Task: estimate the GGA-PBEsol result for AuScF4 [P4/mmm] (remark: without LO-TO splitting).
Answer: highest phonon wavenumber at q = 0 (without LO–TO splitting) 449 1/cm

Q: What does PET-MAD-S 1.6 (machine-learned potential) give for In3AuBa [I4mm] (+2% biaxial strain in the (110) plane, other dimensions held) (remark: without LO-TO splitting)?
A: The highest phonon wavenumber at q = 0 (without LO–TO splitting) is 138 1/cm.

Q: What does r²SCAN give for CuNa2As [Cmcm] (-2% uniaxial strain along [001]) (remark: without LO-TO splitting)?
A: The highest phonon wavenumber at q = 0 (without LO–TO splitting) is 299 1/cm.

Q: What does GGA-PBEsol give for ordered Cd0.4Zn0.6Se [Imm2] (remark: without LO-TO splitting)?
A: The highest phonon wavenumber at q = 0 (without LO–TO splitting) is 222 1/cm.

Q: What does r²SCAN give for BeCdSe2 [Cm] (-1.5% biaxial strain in the (010) plane) (remark: without LO-TO splitting)?
A: The highest phonon wavenumber at q = 0 (without LO–TO splitting) is 513 1/cm.

Task: estimate the r2SCAN+D3(BJ) result for TiHf2Se3Te3 [P3m1] (at 1 GPa) (remark: without LO-TO splitting).
Answer: highest phonon wavenumber at q = 0 (without LO–TO splitting) 276 1/cm

Task: estimate the PET-OMat-S (machine-learned potential) result for NbCa5O6 [C2/m] (+2.4% uniaxial strain along [100], other dimensions held) (remark: without LO-TO splitting).
Answer: highest phonon wavenumber at q = 0 (without LO–TO splitting) 421 1/cm

Q: What does r2SCAN+D3(BJ) give for 3R-NbS2 [R3m] (+1.5% shear strain between [11-20] and [1-100]) (remark: without LO-TO splitting)?
A: The highest phonon wavenumber at q = 0 (without LO–TO splitting) is 392 1/cm.
Experimentally, unstrained NbS2 (3-layer polytype, R3m) has a highest zone-centre phonon of 450 cm⁻¹ (Raman spectroscopy).

Q: What does rVV10 give for Hf4Ta4Se3S [I4mm] (remark: without LO-TO splitting)?
A: The highest phonon wavenumber at q = 0 (without LO–TO splitting) is 286 1/cm.

Q: What does r²SCAN give for NiTi3 [Pm-3n] (remark: without LO-TO splitting)?
A: The highest phonon wavenumber at q = 0 (without LO–TO splitting) is 295 1/cm.

Q: What does GGA-PBEsol give for AlInCaS4 [Cmcm] (remark: without LO-TO splitting)?
A: The highest phonon wavenumber at q = 0 (without LO–TO splitting) is 463 1/cm.

Q: What does r²SCAN give for AlGaIn3P5 [Cm] (at 2 GPa) (remark: without LO-TO splitting)?
A: The highest phonon wavenumber at q = 0 (without LO–TO splitting) is 439 1/cm.

Q: What does GGA-PBEsol give for ZnGa2HfN4 [I-42m] (remark: without LO-TO splitting)?
A: The highest phonon wavenumber at q = 0 (without LO–TO splitting) is 727 1/cm.

Task: estimate the HSE result for ZnCaPN [P4/nmm] (remark: without LO-TO splitting).
Answer: highest phonon wavenumber at q = 0 (without LO–TO splitting) 931 1/cm

Task: estimate the HSE result for Nb5In [P4/mmm] (+3.6% biaxial strain in the (001) plane, other dimensions held) (remark: without LO-TO splitting).
Answer: highest phonon wavenumber at q = 0 (without LO–TO splitting) 209 1/cm

Task: estimate the PET-OMat-S (machine-learned potential) result for Sr2CaO3 [P-3m1] (+1% biaxial strain in the (0001) plane) (remark: without LO-TO splitting).
Answer: highest phonon wavenumber at q = 0 (without LO–TO splitting) 441 1/cm